First-principles data

We ran r²SCAN on the magnesium aluminum fluoride MgAlF5 (C2/c) and found that its crystallographic density Dx is 3.10 g/cm3, its energy above the lowest-energy combination of other phases is 46 meV/atom and its cohesion energy is 5.19 eV/atom.

We ran r²SCAN on the Nb-In-Ga compound Nb2In4Ga (P4/mbm) and found that its crystallographic density Dx is 8.20 g/cm3, its cohesion energy is 3.80 eV/atom and its N(EF) is 0.42 per eV per atom.

We ran r²SCAN on NH4Cu2Mg2Br7 (Pc) and found that its total magnetic moment per atom is 0.00 μB/atom.

When the (01-12) surface plane of rubidium lead molybdenum sulfide RbPb12MoS14 (R-3) is calculated with r²SCAN+rVV10, the E_surf is 0.44 J m-2.

We ran r²SCAN on the (40-41) surface of Hf9Ta7N24 (R-3) and found that its E_surf is 1.25 J m-2.

When the potassium iridium oxide K3IrO5 (C2/m) is calculated with r²SCAN, the incompressibility is 39 GPa.

We ran r²SCAN on the lanthanum rhenium hydride La2ReH6 (Fm-3m) and found that its G is 8 GPa and its E-modulus is 24 GPa.

When the Mg-Rh-Ga-Bi compound Mg3Rh6Ga2Bi (I4/mmm) is calculated with r²SCAN, the total magnetic moment per atom is 0.00 μB/atom.

When Sr3Al3TaSi2O14 (P321) is calculated with HSE06, the average volume per atom is 12.8 Å^3/atom.

When the scandium osmium oxide Sc5Os2O12 (C2/m) is calculated with r²SCAN, the G is 52 GPa and the E-modulus is 143 GPa.

We ran r²SCAN+rVV10 on the (010) FeTaSb7(BF4)7F36 surface (Pm) and found that its E_surf is 0.14 J m-2.

When the lithium gallium aluminum oxide Li2GaAlO4 (Imma) is calculated with r²SCAN, the calculated band gap Eg is 5.53 eV.

We ran RPBE on the (011) surface plane of ruthenium silicide Ru3Si (Pnma) (slab: large) (remark: relaxed again to a b axis 9% longer than its try's) and found that its RPBE ΔE_ads(*H) is -0.56 eV.

We ran r²SCAN on the lutetium tantalum oxide Lu3TaO7 (P1) and found that its average volume per atom is 12.5 Å^3/atom.

We ran r²SCAN on CrNbO4 (chromium niobate) (P-42_1m) and found that its incompressibility is 226 GPa. Measurements on CrNbO4 (alloy, P42/mnm) find a bulk modulus of 180 GPa.

When hcp iridium (P6_3/mmc) is calculated with r²SCAN, the crystallographic density Dx is 22.38 g/cm3, the cohesion energy is 7.03 eV/atom and the N(EF) is 1.112 per eV per atom. As measured, Ir (Fm-3m) has a density of 22420 kg/m³ (at STP) and a cohesive energy of 690 kJ/mol, or 7.15 eV per atom (heat of atomization at 298 K).

When TeS (P3_221) is calculated with HSE06+D3, the calculated band gap Eg is 1.04 eV.

We ran r²SCAN on the (100) surface plane of nickel niobium oxide Ni3Nb7O20 (Cmmm) and found that its ionisation energy is 5.15 eV.

We ran r²SCAN on GdGa23B8N32 (P1) and found that its average volume per atom is 10.6 Å^3/atom.

When the (010) surface plane of Ca-Cu-Al compound CaCu5Al7 (Imm2) is calculated with r²SCAN, the E_surf is 1.30 J m-2.

We ran r²SCAN on the (100) surface plane of cobalt nickel gallium antimonide CoNi23Ga12Sb12 (C2/m) and found that its ΔE_ads of undissociated CH4 at the r²SCAN level is -0.05 eV.

We ran r²SCAN on ScIn(BO3)2 (R-3) and found that its crystallographic density Dx is 4.49 g/cm3, its energy above the lowest-energy combination of other phases is -3 meV/atom and its cohesion energy is 6.37 eV/atom.

When Hf2Sb (I4/mmm) is calculated with r²SCAN, the ΔEf is -0.50 eV/atom.

When TeSeO4 (Pca2_1) is calculated with r²SCAN+rVV10, the average volume per atom is 14.7 Å^3/atom. Measurements on TeSeO4 (P1) find a volume of 15.14 Å³/atom (diffraction).